Calculated properties

ThRu2Ge2 in I4/mmm by DFT (LDA) => theoretical band gap 0.00 eV
rhombohedral LaZrBr2 in R3m, isolated sheet, layer count 1 by PBE+D3(BJ) => theoretical band gap 0.00 eV
orthorhombic Ag2SO4 by LAK => theoretical band gap 1.69 eV; vs measured: band gap = 3.86 eV (orthorhombic, powder, 300 K, UV-vis-NIR diffuse reflectance)
cubic RuCuAl (110) surface in F-43m, film thickness 6.0 Å by DFT-PBEsol => theoretical band gap 0.00 eV
Li8PNH2 in I-4 by DFT-PBEsol => theoretical band gap 1.43 eV
rhombohedral ordered AlAs0.8Sb0.2 (11-20) surface in R3m, film thickness 4.1 Å by revPBE+D3(BJ) => theoretical band gap 1.85 eV
hexagonal Pt6SiGe2 in P-6 by DFT-r2SCAN => theoretical band gap 0.00 eV
galena (PbS) in Fm-3m, (110) facet, film thickness 10.6 Å by LAK => theoretical band gap 0.43 eV; vs measured: bulk PbS (NaCl type, Fm-3m): band gap = 0.42 eV
hexagonal Sc8Te in P-62m by DFT-PBE => theoretical band gap 0.00 eV
orthorhombic LiAlBr4 in Cmmm by HSE06@PBE => theoretical band gap 3.67 eV
triclinic CdHg5Te6 in P1 by HSE06@PBE => theoretical band gap 0.74 eV
monoclinic ordered Mg0.2Zn0.8O (100) surface in C2/m, film thickness 4.3 Å by HSEsol => theoretical band gap 1.14 eV; vs measured: Mg0.2Zn0.8O (alloy, wurtzite, P63mc): optical gap = 3.75 eV (film, 300 K, nominal composition, Mg fraction 0.1725 by EDX, Tauc plot of absorption)
Ca2VN3 in C2/c, (001) surface, 5.7 Å film by DFT-PBEsol => theoretical band gap 1.57 eV
rhombohedral PbSnTe2 in R-3m by DFT-HSE06 => theoretical band gap 0.74 eV
thortveitite-type In2Si2O7 by DFT-r2SCAN => theoretical band gap 3.57 eV
Te, (001) film, about 10 Å thick, with Se for the outermost Te by DFT-r2SCAN => theoretical band gap 0.00 eV
tetragonal SrHBr (100) surface in P4/nmm, film thickness 6.3 Å by HSE06@PBE => theoretical band gap 4.74 eV
triclinic SnGe4CSi14 in P1 by DFT-PBE => theoretical band gap 0.36 eV
LiAgSe in P21, (100) surface, 12.3 Å film by DFT-PBE => theoretical band gap 1.35 eV
hexagonal NaAu2 in P63/mmc by PBE+D3 => theoretical band gap 0.00 eV
orthorhombic MgHf2O5 (001) surface in Cmcm, film thickness 10.5 Å by HSEsol => theoretical band gap 4.96 eV
HfPd2 in I4/mmm, (110) surface, 9.7 Å film by DFT-PBE => theoretical band gap 0.00 eV
rhombohedral Al4C3 in R-3m, (11-20) surface, 8.3 Å film by B3LYP => theoretical band gap 2.13 eV; vs measured: bulk Al4C3 (R-3m): band gap = 2.0 eV (approximate value)
monoclinic Ba2ZnO3 (001) surface in C2/c, film thickness 18.7 Å by DFT (LDA) => theoretical band gap 2.51 eV
monoclinic YSc2N3 (010) surface in C2/m, film thickness 14.8 Å by PBE0 => theoretical band gap 1.79 eV
orthorhombic CoFe (100) surface in Cmmm, film thickness 5.6 Å by DFT-PBE => theoretical band gap 0.00 eV; vs measured: bulk CoFe (phase not stated): band gap = 0 eV (metallic, no gap)
4H-PbI2 in P63mc, isolated sheet, 3-layer slab by PBE+D3(BJ) => theoretical band gap 2.33 eV; vs measured: PbI2 (P63mc): optical gap = 2.58 eV (nanostructure, 3 layers, 3 nm, 4 K, exciton photoluminescence peak wavelength)
wilkmanite (Ni3Se4), (001) facet, film thickness 5.3 Å by DFT-PBE => theoretical band gap 0.00 eV; vs measured: bulk Ni3Se4 (C2/m): band gap = 0 eV (metallic, no gap)
monoclinic TiO (010) surface, film thickness 8.2 Å by DFT-r2SCAN => theoretical band gap 0.00 eV
tetragonal PtSi4 (101) surface in P4/nbm, film thickness 7.3 Å by BLYP => theoretical band gap 0.00 eV
L12 AgPt3 in Pm-3m by revPBE => theoretical band gap 0.00 eV
monoclinic BiSb3SeTe5 (010) surface in Cm, film thickness 6.4 Å by HSE06+D3(BJ)-ATM => theoretical band gap 0.00 eV